Calculated properties

r2SCAN + spin-orbit coupling run on Sc-Co-Al compound Sc3Co8Al (R3m, No. 160) finished: orbital moments (spins along c, Al) = -0.004 μB, orbital moments (spins along a, Al) = -0.004 μB
r2SCAN+rVV10 with HSE06 band edges run on Pm-3m LaAlO3(110) on I-43d Bi4Si3O12(110) (remark: this method missed its lab check) finished: conduction offset (film less substrate) = 0.42 eV
r2SCAN + spin-orbit coupling run on Zr2NiAs2 (zirconium nickel arsenide) (P63/mmc, No. 194), p-type conduction (remark: The undoped crystal's own electrons and holes change the coefficient by 10 μV/K or more up to 10²¹ per cm³ at 300 K, up to 10²¹ at 600 K and up to 10²¹ at 900 K, and the second set's often at heavier doping and lower temperature too. Those values, of which some even have their sign reversed, hang on the overlap, and on giving electrons and holes the same relaxation time. r2SCAN can close a real gap. HSE06 gives these bands no gap) finished: Seebeck coefficient at 900 K (doping 1e+21 per cm³) = -8 μV/K
r2SCAN run on Sr-Au-Zn compound Sr5Au2Zn (I4/mcm, No. 140), Mössbauer signal from 197Au nuclei finished: quadrupole splitting (Au) = -1.07 mm/s, field gradient Vzz (Au) = -10.1 ×10²¹ V/m², field gradient's asymmetry (Au) = 0.04
r2SCAN run on CaPt4B (calcium platinum boride) (P6/mmm, No. 191) finished: field gradient Vzz (B) = -0.35 ×10²¹ V/m², quadrupole coupling size (B) = 0.342 MHz, highest NQR line (B) = 0.171 MHz
r2SCAN run on U-Ir-Ga compound UIrGa5 (P4/mmm, No. 123), Mössbauer signal from 193Ir nuclei finished: quadrupole splitting (Ir) = -0.70 mm/s, field gradient Vzz (Ir) = -4.54 ×10²¹ V/m², field gradient's asymmetry (Ir) = 0.00
r2SCAN+rVV10 with HSE06 band edges run on In2MoO10Te2 (P21/c, No. 14), Nb_Mo, in the growth that favours it most finished: formation energy with Fermi level in mid gap = 1.37 eV
r2SCAN run on spinel Cu2GeO4 finished: rms displacement at 298 K (Cu, c) = 0.102 Å, rms displacement at 298 K (Cu, perpendicular to c) = 0.065 Å, rms displacement at 298 K (Ge, c) = 0.081 Å, rms displacement at 298 K (Ge, perpendicular to c) = 0.059 Å, rms displacement at 298 K (O, c) = 0.106 Å, rms displacement at 298 K (O, perpendicular to c) = 0.072 Å
r2SCAN run on La2Pd4AuP3 (lanthanum palladium gold phosphide) (P-4m2, No. 115), Mössbauer signal from 197Au nuclei finished: quadrupole splitting (Au) = 1.35 mm/s, field gradient Vzz (Au) = 12.8 ×10²¹ V/m², field gradient's asymmetry (Au) = 0.00
r2SCAN + spin-orbit coupling run on potassium tetrachloroaurate (P21/c, No. 14), electrons in the conduction band finished: Seebeck coefficient at 600 K (doping 1e+21 per cm³) = -95 μV/K
G0W0 and the Wannier-Mott model, for the lowest exciton, which may be dark or indirect run on PbCu2O2 (lead copper oxide) (C2/c, No. 15), on the r2SCAN structure (remark: estimated for the indirect exciton, with the direct one at 1.55 eV, and with the binding by the Wannier–Mott model) finished: computed optical gap = 1.46 eV [measured: band gap 1.7 eV (powder, optical measurement)]
r2SCAN+rVV10 run on C11H5AuCl2F5N (P-1, No. 2) finished: quadrupole coupling size (Au) = 239 MHz, highest NQR line (Au) = 134 MHz
HSE06 + spin-orbit coupling run on W3MoTe2Se6 (P-6m2), electrons finished: highest power factor over relaxation time (300 K) = 25 ×10¹⁰ W/(m K² s), highest power factor over relaxation time (600 K) = 50 ×10¹⁰ W/(m K² s), highest power factor over relaxation time (900 K) = 74 ×10¹⁰ W/(m K² s)
r2SCAN + spin-orbit coupling run on CrNi15Sn4 (P4/mmm) finished: magnetic anisotropy energy = -0.13 meV per magnetic atom
r2SCAN run on Ba5Si2Bi (I4/mcm, No. 140) finished: nearest neighbours (Si–Si) = 2.55 Å, nearest neighbours (Ba–Si) = 3.39 Å, nearest neighbours (Ba–Bi) = 3.73 Å
G0W0 from HSE06 run on thorium oxytelluride (P4/nmm, No. 129), on the r2SCAN structure (remark: it relaxed far from the starting structure) finished: computed band gap = 2.0 eV [measured: optical gap 1.45 eV (at an unstated temperature, by optical absorption, on a single crystal)]
r2SCAN + spin-orbit coupling run on BaMg5Si3 (barium magnesium silicide) (Cmcm, No. 63) (remark: The undoped crystal's own electrons and holes change the coefficient by 10 μV/K or more up to 10¹⁹ per cm³ at 300 K, up to 10²⁰ at 600 K and up to 10²⁰ at 900 K, and the second set's often at heavier doping and lower temperature too. Those values, of which some even have their sign reversed, hang on the overlap, and on giving electrons and holes the same relaxation time. r2SCAN can close a real gap. HSE06 gives these bands a gap of 0.07 eV) finished: undoped Seebeck coefficient (c, 900 K) = -13 μV/K
r2SCAN run on strontium stannate (R-3c, No. 167) finished: hole polaron mass = 6.2 m_e
HSE06 run on BaIn2O4 (barium indium oxide) (P21/c, No. 14), In_i finished: transition level above valence band (+3/+1) = 2.03 eV, transition level below conduction band (+3/+1) = 0.75 eV
HSE06 + spin-orbit coupling run on ReP3 (rhenium phosphide) (Pnma, No. 62) finished: undoped Seebeck coefficient (a, 300 K) = -79 μV/K, undoped Seebeck coefficient (a, 600 K) = -52 μV/K, undoped Seebeck coefficient (a, 900 K) = -37 μV/K, undoped Seebeck coefficient (b, 300 K) = 320 μV/K, undoped Seebeck coefficient (b, 600 K) = -31 μV/K, undoped Seebeck coefficient (b, 900 K) = -117 μV/K
r2SCAN + spin-orbit coupling run on Sc-Co-Zn compound ScCo2Zn4 (I4/mmm, No. 139) finished: magnetic anisotropy constant = 0.29 MJ/m³, magnetic anisotropy energy = 0.087 meV per magnetic atom
r2SCAN run on AuRhF6 (gold rhodium fluoride) (R-3, No. 148) finished: field gradient Vzz (Au) = -2.08 ×10²¹ V/m², field gradient's asymmetry (Au) = 0.00, quadrupole coupling size (Au) = 27.5 MHz, highest NQR line (Au) = 13.8 MHz
r2SCAN+rVV10 run on tetragonal SrTiN2 (001)/pyrochlore La2Sn2O7 (100) stack finished: work of separation = 1.10 J/m²
r2SCAN+rVV10 with HSE06 band edges run on Fm-3m PbSe(100) on P-3m1 HfS2(0001) (remark: this method missed its lab check) finished: conduction offset (film less substrate) = 0.01 eV